First-principles data

When HfW3Se5Te3 [P3m1] is calculated with rVV10, the bulk modulus is 39 GPa.
We ran DFT-PBEsol on BaAgCuSe2 [Cmme] and found that its lowest optical phonon at the zone centre (negative if imaginary) is -45.08 cm⁻¹.
When CoPt2Cu3 [Pmmm] (+1% biaxial strain in the (001) plane) is calculated with DFT-PBEsol, the density of states within about 0.2 eV of the Fermi level is 0.731 states/eV per atom, the spin polarisation near the Fermi level is -47.85 %, the largest spin moment on one atom is 1.868 μB, the orbital moment of the most magnetic element is 0.023 μB, the energy relative to the unstrained cell is 2.604 meV/atom and the mean in-plane stress, positive in tension is 3.426 GPa.
When Rb2PdF3Cl [Amm2] (using the K2PdF3Cl cell parameters) is calculated with DFT-r2SCAN, the shear modulus (Hill average) is 15.66 GPa, the Young's modulus (Hill average) is 41.59 GPa, the Poisson's ratio (Hill average) is 0.328, the longitudinal speed of sound in a polycrystal is 3.699 km/s and the transverse speed of sound in a polycrystal is 1.873 km/s.
We ran DFT-PBEsol on BaZrP2 [R-3m] and found that its elastic Debye temperature is 341.4 K.
When Na2SiSe3 [Cmc21] (-1% isotropic strain within the (001) plane) is calculated with M08-HX, the computed smallest direct gap is 5.423 eV.
We ran DFT (LDA) on CaCoSb2 [P4/nmm] (under 8 GPa pressure) (remark: doubtful: differences from other cells or methods may come from unequal k-meshes, smearings or other settings) and found that its magnetocrystalline anisotropy (positive for an easy axis) is 0.010 meV/atom and its magnetocrystalline anisotropy per volume (positive for an easy axis) is 0.086 MJ/m³.
When EuSrTi2O6 [I-42m] (under 6 GPa pressure) is calculated with PBEsol+SOC, the computed band gap is 0.00 eV.
When Ti2S2SeTe [Pm] is calculated with vdW-DF, the density of states within about 0.2 eV of the Fermi level is 0.688 states/eV per atom.
We ran Stillinger-Weber (force field) on CdHgZnSe3 [P3m1] (using the CdHgZnS3 cell parameters) and found that its bulk modulus is 84 GPa.
When BaSrRh2O6 [P3m1] (+3.6% isotropic strain within the (0001) plane) is calculated with PET-OMat-S (machine-learned potential), the volume is 15.6 Å³ per atom.
When Ru3Ni [P4/mmm] is calculated with DFT-r2SCAN, the density of states within about 0.2 eV of the Fermi level is 1.315 states/eV per atom and the mean Fermi velocity is 3.975 10⁵ m/s.
We ran MACE-MPA-0 (machine-learned potential) on Ti2CrN [R3m] and found that its formation energy is -0.74 eV per atom.
When HgClI [P21/m] is calculated with r2SCAN50, the computed band gap is 5.18 eV.
When TiRuPd2Si5 [P3m1] is calculated with DFT-PBEsol, the reflectance at 589 nm is 51.89 %, the refractive index at 589 nm is 3.122, the extinction coefficient at 589 nm is 2.994, the refractive index at 193 nm is 1.694 and the extinction coefficient at 193 nm is 2.455.
When wurtzite magnesium telluride (-4.5% [11-20] uniaxial strain) is calculated with MS0, the mean electron effective mass is 0.20 electron masses.
When Mg3Y3RhAgCu [P-6] is calculated with DFT-r2SCAN, the volume is 21.8 Å³ per atom.
We ran DFT-PBEsol on monostrontium ruthenate [P63mc] and found that its volume is 13.3 Å³ per atom. Measurements on SrRuO3 (Pnma) find a volume of 12.08 Å³/atom (diffraction).
When BaIr2Ga5 [Immm] is calculated with DFT-PBEsol (remark: without LO-TO splitting), the highest zone-center phonon frequency is 326 cm⁻¹.
We ran DFT-HSE06 on cadmium zirconate [Pnma] (under 20 GPa pressure) and found that its computed smallest direct gap is 4.780 eV.
When CoRhF6 [R-3] is calculated with DFT-PBEsol, the net magnetic moment is 0.50 μB per atom.
We ran DFT-r2SCAN on MgCd2SeTe2 [Immm] and found that its computed band gap is 0.00 eV.
We ran MACE-MPA-0 (machine-learned potential) on Sr2Ag2NiO2Se2 [I4/mmm] (remark: without LO-TO splitting) and found that its highest zone-center phonon frequency is 469 cm⁻¹.
When Rb3K2LiSb2 [R-3m] is calculated with DFT-PBEsol, the formation energy is -0.43 eV per atom.